Task: estimate the r²SCAN result for tetragonal ordered Hf₀.₅Zr₀.₅Se₂ (space group I4̄m2).
Answer: shear modulus (Hill average) 30.79 GPa, Young's modulus (Hill average) 75.77 GPa, elastic constant C11 175.9 GPa, elastic constant C12 33.15 GPa and elastic constant C13 17.81 GPa

Task: estimate the PET-OMat-S (machine-learned potential) result for Ti2Ni2Cu2Al9 (space group P3m1).
Answer: shear modulus (Hill average) 54.20 GPa, Young's modulus (Hill average) 138.4 GPa, elastic constant C11 171.3 GPa, elastic constant C12 71.45 GPa, elastic constant C13 67.27 GPa and elastic constant C33 177.4 GPa

Task: estimate the PET-OMat-S+D3(BJ) (machine-learned potential) result for trigonal ordered In₀.₅Ga₀.₅S (space group P3̄m1).
Answer: shear modulus (Hill average) 18.79 GPa, Young's modulus (Hill average) 47.42 GPa, elastic constant C11 90.44 GPa, elastic constant C12 25.43 GPa, elastic constant C13 11.79 GPa and elastic constant C33 43.21 GPa

Q: What does SevenNet-l3i5 (machine-learned potential) give for L12 MnZn₃ (on the lattice of TiZn3)?
A: The shear modulus (Hill average) is 16.57 GPa, the Young's modulus (Hill average) is 45.28 GPa, the elastic constant C11 is 68.84 GPa, the elastic constant C12 is 50.08 GPa, the elastic constant C44 is 24.26 GPa and the Poisson's ratio (Hill average) is 0.366.

Task: estimate the LDA result for tetragonal ordered Sn₀.₅Ge₀.₅Se₀.₇₅Te₀.₂₅ (space group P4/mmm).
Answer: shear modulus (Hill average) 37.84 GPa, Young's modulus (Hill average) 93.99 GPa, elastic constant C11 167.1 GPa, elastic constant C12 7.85 GPa, elastic constant C13 8.52 GPa and elastic constant C33 162.2 GPa

Task: estimate the SevenNet-0 (machine-learned potential) result for monoclinic AuCr₂GaO₄ (space group C2/m) (remark: not the ground state).
Answer: shear modulus (Hill average) 45.15 GPa and Young's modulus (Hill average) 119.5 GPa

Q: What does GGA-PBE give for tetragonal Pb₃SnS₄ (space group P4/mmm) (remark: doubtful)?
A: The shear modulus (Hill average) is 27.80 GPa, the Young's modulus (Hill average) is 70.55 GPa, the elastic constant C11 is 87.13 GPa, the elastic constant C12 is 53.68 GPa, the elastic constant C13 is 13.91 GPa and the elastic constant C33 is 120.5 GPa.

Q: What does optB88-vdW give for antiperovskite Ca₃PbO (space group Pm3̄m)?
A: The shear modulus (Hill average) is 47.53 GPa, the Young's modulus (Hill average) is 111.6 GPa, the elastic constant C11 is 113.1 GPa, the elastic constant C12 is 28.91 GPa, the elastic constant C44 is 51.52 GPa and the Poisson's ratio (Hill average) is 0.174.

Task: estimate the GGA-PBEsol result for monoclinic ScCu₂InO₄ (space group C2/m).
Answer: shear modulus (Hill average) 39.31 GPa, Young's modulus (Hill average) 107.8 GPa, Poisson's ratio (Hill average) 0.371, longitudinal speed of sound in a polycrystal 5.886 km/s and transverse speed of sound in a polycrystal 2.662 km/s

Task: estimate the MACE-MPA-0 (machine-learned potential) result for monoclinic TiSiN₂O (space group Cc).
Answer: shear modulus (Hill average) 32.16 GPa, Young's modulus (Hill average) 84.71 GPa, Poisson's ratio (Hill average) 0.317, longitudinal speed of sound in a polycrystal 6.577 km/s, transverse speed of sound in a polycrystal 3.406 km/s and elastic Debye temperature 466.9 K

Task: estimate the rSCAN result for rock-salt BaS (space group Fm-3m).
Answer: shear modulus (Hill average) 26.45 GPa, Young's modulus (Hill average) 66.22 GPa, elastic constant C11 99.75 GPa, elastic constant C12 16.82 GPa and elastic constant C44 19.42 GPa

Task: estimate the SevenNet-l3i5+D3(BJ) (machine-learned potential) result for monoclinic ordered H₂Mg₀.₅Zn₀.₅O₂ (space group C2/m).
Answer: shear modulus (Hill average) 38.75 GPa, Young's modulus (Hill average) 95.55 GPa and Poisson's ratio (Hill average) 0.233

Task: estimate the MACE-MPA-0 (machine-learned potential) result for HfTaSiGe (space group Pm).
Answer: shear modulus (Hill average) 80.37 GPa and Young's modulus (Hill average) 204.6 GPa

Q: What does MACE-MPA-0 (machine-learned potential) give for CsCl-type MgPd (space group Pm-3m)?
A: The shear modulus (Hill average) is 33.87 GPa, the Young's modulus (Hill average) is 90.00 GPa, the elastic constant C11 is 109.0 GPa, the elastic constant C12 is 76.72 GPa and the elastic constant C44 is 55.38 GPa.

Q: What does MACE-MPA-0 (machine-learned potential) give for monoclinic InCu₇O₄ (space group C2/m)?
A: The shear modulus (Hill average) is 8.01 GPa, the Young's modulus (Hill average) is 23.10 GPa, the Poisson's ratio (Hill average) is 0.441, the longitudinal speed of sound in a polycrystal is 3.575 km/s, the transverse speed of sound in a polycrystal is 1.158 km/s and the elastic Debye temperature is 161.2 K.

Q: What does PET-OMat-S (machine-learned potential) give for Ni3Ag2Cu7 (space group P-4m2)?
A: The shear modulus (Hill average) is 47.21 GPa, the Young's modulus (Hill average) is 127.8 GPa, the elastic constant C11 is 176.4 GPa, the elastic constant C12 is 131.3 GPa, the elastic constant C13 is 129.1 GPa and the elastic constant C33 is 178.3 GPa.

Task: estimate the EAM (force field) result for CuCo2Ni (space group I4/mmm).
Answer: shear modulus (Hill average) 68.71 GPa, Young's modulus (Hill average) 181.4 GPa, elastic constant C11 217.8 GPa, elastic constant C12 146.1 GPa, elastic constant C13 143.4 GPa and elastic constant C33 214.2 GPa

Task: estimate the GGA-PBEsol result for Cu2ScAlO4 (space group P-3m1).
Answer: shear modulus (Hill average) 56.44 GPa, Young's modulus (Hill average) 151.5 GPa, elastic constant C11 231.2 GPa, elastic constant C12 79.62 GPa and elastic constant C13 108.2 GPa

Q: What does PET-MAD-S 1.6 (machine-learned potential) give for tetragonal NaSr₂SiBr (space group P4mm)?
A: The shear modulus (Hill average) is 9.10 GPa, the Young's modulus (Hill average) is 22.67 GPa, the elastic constant C11 is 53.48 GPa, the elastic constant C12 is 6.11 GPa, the elastic constant C13 is -0.17 GPa and the elastic constant C33 is 25.65 GPa.

Q: What does GGA-PBE give for In3AlP2Sb2 (space group R3m)?
A: The shear modulus (Hill average) is 23.26 GPa, the Young's modulus (Hill average) is 60.00 GPa, the elastic constant C11 is 78.86 GPa, the elastic constant C12 is 33.51 GPa, the elastic constant C13 is 26.65 GPa and the elastic constant C33 is 97.32 GPa.

Q: What does PET-OMat-S (machine-learned potential) give for monoclinic NbMo₃Si₃Ge (space group Pm)?
A: The shear modulus (Hill average) is 75.48 GPa and the Young's modulus (Hill average) is 199.1 GPa.

Task: estimate the GGA-PBEsol result for trigonal ordered In₀.₅Al₀.₅P (space group P3m1) (on the lattice of GaAlP2).
Answer: shear modulus (Hill average) 31.09 GPa, Young's modulus (Hill average) 85.89 GPa, elastic constant C11 165.2 GPa, elastic constant C12 105.5 GPa and elastic constant C13 86.18 GPa

Q: What does r²SCAN give for zinc blende gallium nitride (space group F4̄3m)?
A: The shear modulus (Hill average) is 113.6 GPa, the Young's modulus (Hill average) is 286.3 GPa, the elastic constant C11 is 286.1 GPa, the elastic constant C12 is 155.6 GPa and the elastic constant C44 is 164.6 GPa.
When it is measured, the C11 is 285 GPa (4.7 K, picosecond acoustics). When GaN (F-43m) is measured, the Young's modulus is 293 GPa (film, Berkovich nanoindentation), the C12 is 149 GPa (film, 515 nm, 295 K, surface Brillouin scattering) and the C44 is 157.7 GPa (film, 515 nm, 295 K, surface Brillouin scattering). When GaN (P63mc) is measured, the shear modulus is 123 GPa (isotropic average of measured elastic constants).

Task: estimate the MACE-MPA-0 (machine-learned potential) result for monoclinic Sc₂GeSiO₇ (space group Cm).
Answer: shear modulus (Hill average) 59.83 GPa, Young's modulus (Hill average) 158.2 GPa, Poisson's ratio (Hill average) 0.322, longitudinal speed of sound in a polycrystal 7.851 km/s, transverse speed of sound in a polycrystal 4.021 km/s and elastic Debye temperature 580.3 K

Q: What does MACE-MPA-0 (machine-learned potential) give for rock-salt TiN (space group Fm-3m)?
A: The shear modulus (Hill average) is 163.9 GPa, the Young's modulus (Hill average) is 401.4 GPa, the elastic constant C11 is 542.8 GPa, the elastic constant C12 is 92.25 GPa, the elastic constant C44 is 132.3 GPa and the Poisson's ratio (Hill average) is 0.224.
Experiment gives it a shear modulus of 176.2 GPa, a Young's modulus of 350 GPa, a C11 of 625 GPa (cubic), a C12 of 171 GPa (cubic), a C44 of 163 GPa (cubic) and a Poisson's ratio of 0.25.

Task: estimate the SevenNet-0 (machine-learned potential) result for Ba2LiScO4 (space group P4/mmm).
Answer: shear modulus (Hill average) 38.57 GPa, Young's modulus (Hill average) 97.16 GPa, elastic constant C11 161.5 GPa, elastic constant C12 41.86 GPa, elastic constant C13 26.86 GPa and elastic constant C33 107.5 GPa

Q: What does PET-OMat-S (machine-learned potential) give for VFe (space group Pm-3m)?
A: The shear modulus (Hill average) is 54.61 GPa, the Young's modulus (Hill average) is 150.6 GPa, the elastic constant C11 is 252.7 GPa, the elastic constant C12 is 184.2 GPa and the elastic constant C44 is 74.68 GPa.
When it is measured, the shear modulus is 65.6 GPa (ultrasonic pulse-echo).

Q: What does SevenNet-l3i5 (machine-learned potential) give for orthorhombic MnCoPtNi (space group Pmmm)?
A: The shear modulus (Hill average) is 76.83 GPa and the Young's modulus (Hill average) is 197.8 GPa.

Q: What does rigid-ion Morse (force field) give for trigonal Li₂CaSiO₄ (lithium calcium silicate) (space group P3₁21)?
A: The shear modulus (Hill average) is 35.23 GPa, the Young's modulus (Hill average) is 94.26 GPa, the elastic constant C11 is 122.6 GPa, the elastic constant C12 is 72.28 GPa, the elastic constant C13 is 78.41 GPa and the elastic constant C33 is 189.7 GPa.

Task: estimate the MACE-MPA-0 (machine-learned potential) result for trigonal YInGa₂O₆ (space group P3̄m1).
Answer: shear modulus (Hill average) 69.24 GPa, Young's modulus (Hill average) 181.8 GPa, elastic constant C11 233.6 GPa, elastic constant C12 120.1 GPa, elastic constant C13 127.8 GPa and elastic constant C33 235.4 GPa

Task: estimate the LDA result for SnSiO4 (space group Pc).
Answer: shear modulus (Hill average) 25.02 GPa, Young's modulus (Hill average) 60.50 GPa, Poisson's ratio (Hill average) 0.209, longitudinal speed of sound in a polycrystal 4.214 km/s and transverse speed of sound in a polycrystal 2.556 km/s

Q: What does MACE-MPA-0+D3(BJ) (machine-learned potential) give for orthorhombic ZnGaAlO₄ (space group Imma)?
A: The shear modulus (Hill average) is 85.22 GPa, the Young's modulus (Hill average) is 221.9 GPa, the Poisson's ratio (Hill average) is 0.302, the longitudinal speed of sound in a polycrystal is 7.519 km/s, the transverse speed of sound in a polycrystal is 4.006 km/s and the elastic Debye temperature is 616.4 K.